Within DFT-r2SCAN, C40 tantalum disilicide (P6422) is found to have a lowest optical-branch frequency at the BZ center (negative for an imaginary mode) of 110.4 cm-1.
monoclinic H4La4S2SeTe (C2/m) was studied in DFT-PBEsol, where its volume equals 18.8 Å³/atom.
As measured, NbO3Sr (Pnma) has a volume of 13.07 Å³/atom (diffraction). rhombohedral NbO3Sr (R-3c) was studied in DFT-PBEsol, where its volume equals 12.9 Å³/atom.
tetragonal AgPt8 (I4/mmm) was studied in PET-OMat-S (machine-learned potential), where its stiffness matrix element C44 equals 74.72 GPa, its Poisson's ratio (Voigt–Reuss–Hill average) equals 0.392, its longitudinal wave velocity of the polycrystalline aggregate equals 3.875 km s⁻¹, its S-wave velocity of the polycrystalline material equals 1.633 km s⁻¹ and its Debye temperature from elastic constants equals 219.3 K.
When BaS3Sn2 (P21/m) is measured, the volume is 26.70 Å³/atom (diffraction). Within PET-OMAD-S (machine-learned potential), tetragonal BaS3Sn2 (I4/mmm) is found to have a volume of 26.8 Å³/atom.
Within SevenNet-0 (machine-learned potential), cubic Co4GaTi (F-43m) (constrained to the LuCo4Ga lattice) (remark: without LO-TO splitting) is found to have a highest optical phonon frequency at Γ of 322 cm-1.
hexagonal LiNOTi (P-6m2) was studied in DFT-PBEsol, where its stiffness matrix element C13 equals 67.24 GPa, its stiffness matrix element C33 equals 499.0 GPa, its stiffness matrix element C44 equals 118.5 GPa and its Poisson's ratio (Voigt–Reuss–Hill average) equals 0.326.
orthorhombic CsH2I (Pmmn) (+2.4% (001) biaxial strain, out-of-plane dimension fixed) was studied in HISS, where its calculated minimum direct band gap equals 5.837 eV.
Within DFT-r2SCAN, trigonal GaIO6Ra (P312) is found to have an electron band mass of 0.50 m₀.
orthorhombic BeHgMgS3 (Imm2) (under biaxial strain of -1.5% in the (001) plane) was studied in DFT-HSE06, where its volume equals 20.3 Å³/atom.
F (Fmmm) (at 1 GPa) was studied in RS-DDH, where its calculated minimum direct band gap equals 10.57 eV.
Within DFT (LDA), hexagonal CrB2 (chromium diboride) (P63/mmc) is found to have an average DOS within approximately ±0.4 eV of the Fermi level of 0.392 states/eV per atom.
hexagonal NaPZn (P63/mmc) was studied in DFT-PBEsol, where its bulk modulus B equals 45 GPa.
Within DFT-r2SCAN, monoclinic MgS2Se2Zn3 (Pm) is found to have a direction-averaged optical dielectric constant of 5.387 and an orientationally averaged refractive index in the long-wavelength limit of 2.321.
monoclinic Ca2Cd3Se4Te (Cm) was studied in DFT (LDA) (remark: doubtful: it includes the strain energy of another functional's geometry), where its alloy formation enthalpy from the I4/m parent compounds Ca5Se4Te and Cd5Se4Te equals 17.66 meV atom⁻¹.
Within DFT-HSE06, tetragonal CuLi2S4Sb (I-4) (remark: doubtful: it includes the strain energy of another functional's geometry) is found to have an alloy formation enthalpy from the I-42m parent compounds Cu3SbS4 and Li3SbS4 of -2.865 meV atom⁻¹.
trigonal AlPSi (P3m1) (uniaxially strained by -3% along [0001]) was studied in DFT-PBEsol, where its volume equals 20.0 Å³/atom.
Within DFT-PBEsol, orthorhombic CrMnTa (Imma) is found to have a longitudinal wave velocity of the polycrystalline aggregate of 5.489 km s⁻¹, a S-wave velocity of the polycrystalline material of 2.629 km s⁻¹ and a Debye temperature from elastic constants of 373.5 K.
Within DFT-PBEsol, hexagonal AlC2Hf4Si (P-6m2) is found to have an average DOS within approximately ±0.2 eV of the Fermi level of 0.368 states/eV per atom, a shear modulus (VRH average) of 112.2 GPa, an E_VRH of 271.4 GPa, a stiffness matrix element C11 of 296.5 GPa, a stiffness matrix element C12 of 72.34 GPa and a stiffness matrix element C13 of 95.67 GPa.
BaCu2 (P6/mmm) was studied in DFT-r2SCAN, where its stiffness matrix element C13 equals 29.39 GPa, its stiffness matrix element C33 equals 59.83 GPa, its stiffness matrix element C44 equals 20.76 GPa, its Poisson's ratio (Voigt–Reuss–Hill average) equals 0.300, its longitudinal wave velocity of the polycrystalline aggregate equals 3.413 km s⁻¹ and its S-wave velocity of the polycrystalline material equals 1.825 km s⁻¹.
trigonal AuB (P-3m1) (constrained to the PtB lattice) was studied in LAK, where its average DOS within approximately ±0.2 eV of the Fermi level equals 0.428 states/eV per atom and its ⟨v_F⟩ equals 6.806 10⁵ m/s.
Within DFT-HSE06, orthorhombic BPd2 (Pnnm) (under biaxial strain of -3.6% in the (100) plane) is found to have an average DOS within approximately ±0.2 eV of the Fermi level of 0.199 states/eV per atom, an E_strained − E_unstrained of 19.81 meV atom⁻¹ and a mean in-plane normal stress in the tension-positive convention of -7.656 GPa.
VIr2Rh (P4/mmm) (+2% biaxial strain in the (110) plane) was studied in DFT-HSE06, where its lowest optical-branch frequency at the BZ center (negative for an imaginary mode) equals 39.88 cm-1.
tetragonal PSc2 (P4/nmm) (constrained to the Sc2As lattice) was studied in DFT-PBEsol, where its calculated E_g equals 0.00 eV.
monoclinic MgP2O6 (magnesium metaphosphate) (C2/m) (constrained to the MgAs2O6 lattice) was studied in DFT-HSE06, where its calculated E_g equals 6.33 eV.
Sr2CoAuP2 (P-6m2) was studied in WC, where its calculated E_g equals 0.00 eV.
Within SevenNet-l3i5 (machine-learned potential), rhombohedral Co3PtSc2 (R-3m) (remark: without LO-TO splitting) is found to have a highest optical phonon frequency at Γ of 288 cm-1.
orthorhombic F7RbSc2 (Cmmm) was studied in r2SCAN+D3(BJ)-ATM, where its formation enthalpy equals -4.09 eV/atom.
hexagonal NRe3 (P-6m2) was studied in PET-OMat-S (machine-learned potential), where its volume equals 12.5 Å³/atom.
GeSb2Se2Te2 (R-3m) was studied in DFT-HSE06, where its stiffness matrix element C33 equals 66.72 GPa, its stiffness matrix element C44 equals 51.25 GPa, its Poisson's ratio (Voigt–Reuss–Hill average) equals 0.217, its longitudinal wave velocity of the polycrystalline aggregate equals 3.857 km s⁻¹, its S-wave velocity of the polycrystalline material equals 2.319 km s⁻¹ and its Debye temperature from elastic constants equals 254.6 K.
W3Nb2MoRu3Ni3 (P-1) was studied in PET-OMat-S (machine-learned potential), where its S-wave velocity of the polycrystalline material equals 2.759 km s⁻¹ and its Debye temperature from elastic constants equals 378.0 K.
Within DFT-PBEsol, Li4CaAs2 (R-3m) is found to have an orientationally averaged refractive index in the long-wavelength limit of 2.952.